| Compound | Symmetry | Theory | Calculated band gap [eV] | observed |
|---|---|---|---|---|
| Al2 Ni2 Sc1 Si1 | Pmmn | r²SCAN | 0.00 | - |
| Ag1 N1 S1 Zr1 | Pmn2₁ | r2SCANh | 2.36 | - |
| Co2 Ge1 Si1 | P2₁ | r²SCAN | 0.00 | - |
| Ca1 Cu1 Mn1 Se4 Zn1 | P3m1 | r²SCAN | 0.00 | - |
| Au1 Cu1 Se1 | I4₁/a | r2SCAN+rVV10 | 0.25 | - |
| Al1 Li1 Mg1 Te4 Zn1 | I4̄ | HSE06 | 3.06 | - |
| O7 Ta2 Ti1 | Pnma | r2SCAN+rVV10 | 2.78 | - |
| C1 K3 Na1 O3 S1 Se1 | P3 | HSEsol | 2.92 | - |
| F3 Fe1 | P4₃32 | r2SCAN+U | 3.60 | - |
| Fe2 Mo1 O6 | Pbcn | HSE06 | 2.88 | - |
| Au3 Bi2 Cs3 | Ibam | HSE06 | 1.62 | - |
| Sc1 Se3 Y1 | Pnma | G0W0 with spin-orbit coupling | 2.52 | - |
| Ca2 Si1 Sn1 Te6 | I4̄2m | r²SCAN | 0.00 | - |
| Ba1 Ni1 O4 Y1 | C2/m | HSE06 | 2.29 | - |
| Zn2SnAs2Po | P3m1 | r2SCAN+rVV10 | 0.00 | - |
| Fe2 S8 Si1 Zn3 | Pc | HSE06 | 2.37 | - |
| Nb1 O4 Rb1 Sr1 | P2₁2₁2₁ | r²SCAN | 5.04 | - |
| Ag2 F6 Na1 | C2/c | HSE06 | 1.27 | - |
| O6 Sc2 Si1 Sr1 | P2₁/c | r²SCAN | 5.17 | - |
| Ra1 Te3 | P4̄2₁m | HSE06 | 1.60 | - |
| Ca5ZnO6 | C2/m | r²SCAN | 4.18 | - |
| Ag3 Cu1 Ni1 | P4/nmm | r²SCAN | 0.00 | - |
| As2 La1 Li3 | P3̄m1 | HSE06 | 0.85 | - |
| ScSn2SbS6 | P1 | DD-RSH-CAM with spin-orbit coupling | 1.56 | - |
| NiHf2O5 | P-1 | r2SCAN+U | 3.15 | - |
| Cs1 Cu1 Hf1 S3 | Pnma | HSE06 | 1.51 | Cs1 Cu1 Hf1 S3 (Cmcm): band gap 1.7 eV (powder, diffuse reflectance) |
| Co2FeSbO6 | Pna21 | r2SCAN+U | 1.67 | - |
| O6 S1 Te1 | P1̄ | r2SCAN+U+rVV10 | 2.31 | - |
| Na4CdO3 | Imm2 | DD-RSH-CAM with spin-orbit coupling | 4.40 | - |
| Cs8 Ga7 H4 Mn1 O20 | P1 | HSE06 | 1.58 | - |
| Mn3 O8 Re1 | P3̄m1 | HSE06 | 0.96 | - |
| Ca1 Hf2 O6 Sr1 | Pmn2₁ | r²SCAN | 4.96 | - |